According to PBEsol+DMFT, La2GaCoO6 (R-3) (on the lattice of La2InGaO6) has a largest lasting moment of a d shell in the paramagnet of 3.748 μB and a largest instantaneous moment of a d shell of 3.778 μB. According to r2SCAN+D3(BJ), Ca2VO3 (calcium vanadium oxide) (No. 71) (uniaxially strained by +1.6% along [010]) has a largest spin moment on one atom of 2.322 μB, an energy relative to the unstrained cell of 2.587 meV/atom and a uniaxial stress, positive in tension of 4.165 GPa. At the rev-vdW-DF2 level, 4H-S2Sn (No. 186) (pressure: 2 GPa) shows a lowest optical phonon at the zone centre (negative if imaginary) of 38.66 cm⁻¹, a mean lattice thermal conductivity at 300 K of 9.959 W/(m K), a lattice thermal conductivity across the c axis at 300 K of 13.23 W/(m K), a lattice thermal conductivity along the c axis at 300 K of 3.409 W/(m K) and a mean lattice thermal conductivity at 300 K with a single isotope of each element of 10.22 W/(m K). When S2Sn (P-3m1) is measured, the thermal conductivity is 3.45 W/(m K) (nanostructure, 16 nm, in the basal plane, 295 K, microfabricated thermoelectric measurement platform). At the DFT (r2SCAN) level, Zr4CdGa (I422) (+2% uniaxial strain along [110]) shows a density of states within about 0.2 eV of the Fermi level of 0.947 states/eV per atom, an energy relative to the unstrained cell of 2.065 meV/atom and a uniaxial stress, positive in tension of 1.882 GPa. According to DFT-PBEsol, Al2PSb (P-4m2) has a calculated smallest direct gap of 0.535 eV. At the DFT (r2SCAN) level, intermetallic ZrPd3Au2 (No. 65) (ε_biax = +2% in the (001) plane) shows a calculated band gap of 0.00 eV. At the hybrid DFT (HSE06) level, CoIr2Si6 (cobalt iridium silicide) (No. 164) shows a calculated band gap of 0.00 eV. At the MACE-MPA-0 (machine-learned potential) level, SrIrRhS6 (strontium iridium rhodium sulfide) (No. 149) shows a shear modulus (Hill average) of 12.70 GPa, a Young's modulus (Hill average) of 35.10 GPa, an elastic constant C11 of 106.2 GPa, an elastic constant C12 of 82.35 GPa, an elastic constant C13 of 43.36 GPa and an elastic constant C33 of 35.19 GPa. At the DFT-PBEsol level, intermetallic RuRh4Ga5 (No. 123) shows an elastic constant C33 of 337.9 GPa, an elastic constant C44 of 88.48 GPa, a Poisson's ratio (Hill average) of 0.319, a longitudinal speed of sound in a polycrystal of 5.586 km/s, a transverse speed of sound in a polycrystal of 2.881 km/s and an elastic Debye temperature of 404.4 K. According to optB88-vdW, Zn2PtAg (P4/mmm) (remark: doubtful) has a mean Fermi velocity of 9.252 10⁵ m/s. At the DFT (r2SCAN) level, Ca2O4Si (No. 11) (remark: without LO-TO splitting) shows a top optical phonon of 975 cm-1. At the optB88-vdW level, CdHgSe2Te4Zn4 (No. 3) shows a volume of 27.2 Å³/atom.